[MACE-MPA-0 (machine-learned potential)] AgV₃Hf₂ in R3̄m, no. 166: elastic stiffness c44 = 52.37 GPa, ν (Hill average) = 0.353, vL (polycrystal) = 4.281 km/s, aggregate shear-wave velocity VS = 2.041 km/s, Debye temperature (elastic) = 266.2 K
[DFT-LDA] Ag₄Mg₂La in I4/mmm, no. 139 (remark: doubtful): density of states N(E) averaged over approximately EF ± 0.2 eV = 0.529 states/eV per atom
[HSEsol] PtSrBaI in P2₁/m, no. 11: calculated VBM–CBM gap = 0.00 eV
[r2SCAN meta-GGA] CdAg₂GeSe₃S in Cm, no. 8: calculated VBM–CBM gap = 0.43 eV
[GGA-PBEsol] caesium iodate (CsIO₃) in R3m, no. 160: atomic volume = 19.7 Å3/atom; vs expt.: volume 20.37 Å³/atom (296 K, diffraction)
[DFT-LDA] Y3InO in Pm-3m, on the lattice of Y3AlO: density of states N(E) averaged over approximately EF ± 0.2 eV = 0.487 states/eV per atom
[r2SCAN meta-GGA] NaCu2AsTe4 in I-42m (remark: without LO-TO splitting): top zone-centre optical mode = 204 cm-1
[HSE06 hybrid DFT] ordered Hf₀.₅Zr₀.₅TiNbN₃ in Amm2, no. 38: density of states N(E) averaged over approximately EF ± 0.4 eV = 0.323 states/eV per atom
[HSE06 hybrid DFT] Nb₅W in C2/m, no. 12: B0 = 200 GPa
[HISS] ordered W₀.₇₅Mo₀.₂₅ in R3̄m, no. 166: calculated VBM–CBM gap = 0.00 eV
[GFN1-xTB (tight binding)] HgAg₂Br₂I₂ in P1, no. 1: lowest zone-centre optic mode frequency (negative when imaginary) = 37.66 cm-1
[HSE06 hybrid DFT] AlAuBaGe₂ in I4mm, no. 107: atomic volume = 22.6 Å3/atom
[GGA-PBEsol] AgPd in P6̄m2, no. 187: B0 = 159 GPa
[r2SCAN meta-GGA] AlB2-type calcium disilicide: atomic volume = 20.4 Å3/atom; vs expt.: CaSi2 (P-3m1): volume 22.25 Å³/atom (diffraction)
[r2SCAN meta-GGA] AlPd₂Y in P6₃/mmc, no. 194: atomic volume = 18.7 Å3/atom
[rVV10] ZrS2 in R-3m: atomic volume = 23.6 Å3/atom